First-principles data

Calculations on NaTlO (Pmmn, No. 59) with AM05 yield a computed smallest direct gap of 1.372 eV.
With HSE06, we obtain for Co4PdCu (P-6) (on the lattice of Co4NiCu) a net magnetic moment of 1.34 μB/atom.
With MACE-MPA-0 (machine-learned potential), we obtain for LuScTa₂O₈ (P2, No. 3) a lowest optical phonon at the zone centre (negative if imaginary) of 94.54 cm⁻¹.
Calculations on ordered In₀.₂Ga₀.₈N (Cm, No. 8) with PBEsol yield a mean electron effective mass of 0.12 m_e.
Calculations on SnGe5S2Se4 (C2/m) with PET-MAD-S 1.6 (machine-learned potential) (remark: without LO-TO splitting) yield a highest zone-center phonon frequency of 256 cm-1.
With optB88-vdW, we obtain for bcc Sr (biaxially strained by +1.5% in the (111) plane, cell otherwise fixed) a density of states within about 0.2 eV of the Fermi level of 1.109 states/eV per atom, a mean Fermi velocity of 2.903 10⁵ m/s, an energy relative to the unstrained cell of 2.394 meV/atom and a mean in-plane stress, positive in tension of 0.479 GPa.
Calculations on FeTe (Cmcm, No. 63) with AM05 yield a volume of 17.9 Å³/atom. Experimentally, FeTe (P63/mmc) has a volume of 17.67 Å³/atom (diffraction).
With r2SCAN, we obtain for MnRh2Sb (I4/mmm) a volume of 15.3 Å³/atom.
Calculations on Ti₅Ni₆Cu (Immm, No. 71) with r²SCAN+rVV10 yield a volume of 12.9 Å³/atom.
With PBEsol, we obtain for Sr₂WAgO₆ (C2/m, No. 12) (+3.6% uniaxial deformation along [001], cell otherwise fixed) a density of states within about 0.2 eV of the Fermi level of 0.336 states/eV per atom, an energy relative to the unstrained cell of 11.26 meV/atom and a uniaxial stress, positive in tension of 7.277 GPa.
Calculations on Ag2Sb2MnSe6 (C2) (C2 order with 67% unlike pairs) with PBEsol+DMFT yield a largest lasting moment of a d shell in the paramagnet of 4.342 μB and a largest instantaneous moment of a d shell of 4.406 μB.
Calculations on Ta₆WPd (I4/mmm, No. 139) with SevenNet-0 (machine-learned potential) (remark: without LO-TO splitting) yield a highest zone-center phonon frequency of 139 cm-1.